Simulation summary

According to r2SCAN+D3(BJ), trigonal Al₄SeS₃ in P3m1 (remark: doubtful: it includes the strain energy of another functional's geometry) has a formation energy per atom of -0.99 eV atom⁻¹.
At the rev-vdW-DF2 level, Ti5NbN6 in P-3m1 (+2.25% uniaxial strain along [1-100], other dimensions held) shows a density of states within about 0.4 eV of the Fermi energy of 0.457 states/eV per atom.
At the PBE+SOC level, a nanosheet of germanium monotelluride (GeTe) (strained +1% along both in-plane axes) shows a calculated direct band gap of 0.827 eV.
At the PBEsol level, monoclinic Zn₂SSe in Cm (strained +3.6% in shear between [001] and [010]) (remark: doubtful: the differences between the cells may be largely numerical noise or rounding) shows an electron effective mass of 0.13 m₀.
At the WC level, rhombohedral ScIn₃O₆ in R3 (biaxially strained by +1.5% in the (0001) plane) shows an energy difference ΔE with respect to the unstrained lattice of 5.558 meV atom⁻¹ and an average in-plane stress (tensile positive) of 4.649 GPa.
At the PBEsol level, hexagonal LiNa₂CuSe₂ in P6̄m2 shows a cell volume per atom of 19.7 Å^3/atom.
At the AM05 level, rhombohedral NaTiNBr in R3m (+3% biaxial (0001) strain at constant perpendicular cell length) shows a magnetic moment of 0.25 μB/atom.
At the rVV10 level, hexagonal NbMoSe₄ in P6̄m2 shows a calculated band gap E_g of 0.00 eV.
According to PBE, cubic potassium metaarsenate (KAsO₃) in Fd3̄m (at 8 GPa) has an a-axis length of 9.885 Å, a crystallographic density D_x of 4.456 g/cc, a mean NN distance of 2.002 Å, a shortest As–neighbor distance in the first coordination shell of 1.879 Å, a distance from As to its farthest first-shell neighbor of 1.879 Å and a relative volume variation of -5.727 %.
At the r2SCAN level, cubic molybdenum monocarbide shows a compression modulus of 349 GPa.
At the PBEsol level, orthorhombic Pt₃PdSi₂ in Amm2 (biaxially strained by +2% in the (010) plane) shows a cell volume per atom of 14.4 Å^3/atom.
According to PBE+D3(BJ), trigonal Au₃Ag₄In₅ in P3m1 has a cell volume per atom of 20.3 Å^3/atom.
According to EAM (force field), PdPt2Ni in Pmmm has a cell volume per atom of 13.8 Å^3/atom.
According to PBEsol, dyscrasite (Ag₃Sb) in Pmm2 (+1.6% uniaxial deformation along [100]) has a density of states within about 0.2 eV of the Fermi energy of 0.278 states/eV per atom, an avg. Fermi velocity v_F of 9.225 10⁵ m/s, an energy difference ΔE with respect to the unstrained lattice of 1.015 meV atom⁻¹ and an axial stress under uniaxial loading (tensile positive) of 0.913 GPa.
At the rev-vdW-DF2 level, monoclinic iron(II) chloride (FeCl₂) in C2/m (remark: not the ground state; doubtful) shows a density of states within about 0.4 eV of the Fermi energy of 0.934 states/eV per atom.
At the MACE-MPA-0+D3(BJ) (machine-learned potential) level, 2H-tungsten diselenide (at 3 GPa) shows a cell volume per atom of 19.7 Å^3/atom. Experimentally, WSe2 (P63/mmc) at ambient pressure has a volume of 20.15 Å³/atom (diffraction).
At the PBEsol level, cubic VFe₂Si in Fm3̄m (with the lattice vectors of MnFe₂Si) shows a density of states within about 0.2 eV of the Fermi energy of 0.909 states/eV per atom, an avg. Fermi velocity v_F of 1.687 10⁵ m/s, an electron spin polarization in an energy window around E_F of 78.34 %, a second-order elastic constant C12 of 275.4 GPa, a second-order elastic constant C44 of 142.5 GPa and a largest atomic spin magnetic moment of 0.427 μB.
According to PBE+D3(BJ), monoclinic Hf₂ZrSe₅Te in Cm (biaxially strained by +3% in the (100) plane) has an energy difference ΔE with respect to the unstrained lattice of 7.962 meV atom⁻¹ and an average in-plane stress (tensile positive) of 1.670 GPa.
According to r2SCAN, monoclinic nickel thiophosphate (NiPS₃) in C2/m (+3% uniaxial deformation along [100]) (remark: not the ground state) has a magnetic moment of 0.40 μB/atom.
According to PBE, a nanosheet of aluminum triiodide (AlI₃) (strained +3% along both in-plane axes) has an ionization energy of 6.41 eV.
According to PBEsol, YNi2Al3 in P6/mmm has a formation energy per atom of -0.67 eV atom⁻¹.
According to PET-OMat-S (machine-learned potential), orthorhombic GeWO₅ in Amm2 (remark: without LO-TO splitting) has a maximum zone-center phonon frequency (no LO-TO splitting) of 848 1/cm.
According to GW (G0W0 from LDA), tetragonal LiNaO in P4/nmm (biaxially strained by -2.4% in the (001) plane) has a calculated direct band gap of 6.167 eV.
At the PBE level, SrNi9As2P3 in P63/mmc shows an a-axis length of 6.661 Å and a cell length c of 10.80 Å.
According to PBE+D3(BJ), tetragonal MgCu₂Se₂ in P4̄m2 (-0.5% uniaxial deformation along [100]) has a cell volume per atom of 19.3 Å^3/atom.
According to optB88-vdW, rhombohedral CdZnSSe in R3m has a formation energy per atom of -0.72 eV atom⁻¹.
At the PET-MAD-S 1.6 (machine-learned potential) level, NaPSeTe in R3m shows a formation energy per atom of -0.34 eV atom⁻¹.
According to PBEsol, orthorhombic Mn₄O₅ in Cmcm (remark: not the ground state) has a density of states within about 0.4 eV of the Fermi energy of 0.438 states/eV per atom, an electron spin polarization in an energy window around E_F of 60.41 % and a largest atomic spin magnetic moment of 4.479 μB.
According to PW91, trigonal Cr₂WHfN₄ in P3m1 (with the lattice vectors of Cr₂WMoN₄) (remark: doubtful) has a density of states within about 0.4 eV of the Fermi energy of 0.488 states/eV per atom.
According to PBE+D3, orthorhombic Ga₂AlAs₃ in Imm2 (+0.8% uniaxial deformation along [010]) has a hole effective mass (harmonic mean over directions) of 0.114 m₀, an energy difference ΔE with respect to the unstrained lattice of 0.489 meV atom⁻¹ and an axial stress under uniaxial loading (tensile positive) of 0.845 GPa.
At the PET-MAD-S 1.6 (machine-learned potential) level, tetragonal BAlN₂ in P4̄m2 shows a formation energy per atom of -1.14 eV atom⁻¹.
At the rev-vdW-DF2 level, monoclinic W₃TaSi₅ in Cm shows a formation energy per atom of -0.23 eV atom⁻¹.